r2SCAN predicts that Pt3PdSi4 in Pm, monoclinic (remark: doubtful: it includes the strain energy of another functional's geometry) has a formation enthalpy of -0.7 eV atom⁻¹. r2SCAN gives half-Heusler TaFeSb in F-43m, cubic an elastic stiffness c44 of 82.67 GPa, a VRH Poisson's ratio of 0.279, a polycrystalline P-wave velocity of 5.277 km/s, a transverse elastic wave velocity in the polycrystal of 2.921 km/s and a Debye temperature ΘD from the average sound velocity of 374.9 K. r2SCAN predicts that Cu5Co3 in P-6m2, hexagonal (external pressure of 12 GPa) has a density of states N(E) averaged over approximately EF ± 0.2 eV of 0.778 states/eV per atom, a spin polarization near the Fermi level of -64.55 % and a maximum local spin moment of 1.789 μ_B. PET-OMat-S (machine-learned potential) gives CeLaCo2Si2 in P4mm a lowest zone-center optical phonon frequency (negative if imaginary) of 103.9 cm-1. PBE gives Ni3Fe in R-3m (-2.4% uniaxial strain along [0001]) a net spin moment of 1.1 Bohr magnetons per atom. In experiments on unstrained Ni3Fe (Pm-3m), the saturation moment per atom is 1.183 μB (magnetic induction). r2SCAN predicts that tetragonal perovskite lead titanate has a theoretical energy gap of 2.0 eV. PBEsol predicts that GeSiO4 in Cmmm (on the lattice of SnSiO4) has an avg. NN distance rNN of 1.893 Å and an average of the 6 shortest interatomic distances from the Ge site of 1.976 Å. r2SCAN predicts that RuNi3Si8 in Cmmm, orthorhombic (remark: doubtful: it includes the strain energy of another functional's geometry) has a formation enthalpy of -0.4 eV atom⁻¹. PBEsol predicts that NiPdGeSi in Pm (-2% biaxial strain in the (100) plane) has a density of states N(E) averaged over approximately EF ± 0.2 eV of 0.262 states/eV per atom, a total energy per atom referenced to zero strain of 7.840 meV/atom and a mean in-plane stress (negative in compression) of -4.053 GPa. PET-OMAD-S (machine-learned potential) predicts that YNbB4 in Pmmm, orthorhombic (remark: without LO-TO splitting) has a highest phonon wavenumber at q = 0 (without LO–TO splitting) of 815 cm-1. PBE predicts that ScSnInC2 in P-4m2, tetragonal (remark: without LO-TO splitting) has a highest phonon wavenumber at q = 0 (without LO–TO splitting) of 423 cm-1. r²SCAN+rVV10 predicts that PbSi3C3Sn in P3m1, trigonal (+0.8% equibiaxial strain in (0001)) has an out-of-plane strain normal to (0001) of -0.096 %. PBEsol gives SbSe2F in P42/mmc a formation enthalpy of -0.1 eV atom⁻¹. PBEsol gives Pb3S2Se in I4/mmm, tetragonal a lattice parameter a of 4.218 Å, a lattice parameter c of 17.88 Å, a crystallographic density Dx of 7.982 g cm⁻³ and an avg. NN distance rNN of 2.942 Å. SevenNet-l3i5 (machine-learned potential) gives PbZnSe2 in R-3m, rhombohedral (-3.6% equibiaxial strain in (0001)) a total energy per atom referenced to zero strain of 17.62 meV/atom and a mean in-plane stress (negative in compression) of -3.352 GPa. r2SCAN gives GePb3C3Sn in Pmm2, orthorhombic (-2.25% strain applied along the [100] axis) a lattice parameter a of 3.703 Å, a cell length b of 7.959 Å, a lattice parameter c of 5.568 Å, a crystallographic density Dx of 8.591 g cm⁻³, an avg. NN distance rNN of 2.324 Å and a shortest Sn–neighbor distance in the first coordination shell of 2.221 Å. r2SCAN predicts that scandium niobate (ScNbO4) in Cmmm, orthorhombic (applied [100]–[001] shear of +2.4%) has an avg. NN distance rNN of 1.994 Å, a shortest Nb–neighbor distance in the first coordination shell of 1.952 Å and a distance from niobium to the furthest atom in its first coordination sphere of 2.021 Å. PBEsol gives MgZn2Se3 in Pmm2, orthorhombic a harmonic mean of the directional hole effective masses of 0.292 m_0. rev-vdW-DF2 predicts that alpha-tin monoxide in P4/nmm, tetragonal has an energy relative to the Pmn21 phase of -79.22 meV/atom. PBE gives ScLuTi2O6 in P-3m1, trigonal (+1.6% equibiaxial strain in (10-10)) a lattice parameter c of 12.34 Å, a crystallographic density Dx of 5.568 g cm⁻³, an avg. NN distance rNN of 2.041 Å, a shortest O–neighbor distance in the first coordination shell of 1.950 Å, a distance from oxygen to the furthest atom in its first coordination sphere of 2.236 Å and an out-of-plane strain normal to (10-10) of -1.399 %. PET-OMat-S (machine-learned potential) predicts that InRu in Pm-3m, cubic (remark: without LO-TO splitting) has a highest phonon wavenumber at q = 0 (without LO–TO splitting) of 189 cm-1. PBEsol gives Sc3InGa2N6 in Cm, monoclinic (-0.75% equibiaxial strain in (001)) an average electron effective mass of 0.45 m_0. PBE predicts that tantalum pentoxide (Ta2O5) in Cmmm, orthorhombic (remark: doubtful: it includes the strain energy of another functional's geometry) has a formation enthalpy of -2.9 eV atom⁻¹. Experiment gives Ta2O5 (phase not stated) a formation enthalpy of -2100 kJ/mol (298 K). LDA gives strontium hafnium sulfide (SrHfS3) in Pm-3m, cubic an average electron effective mass of 0.19 m_0.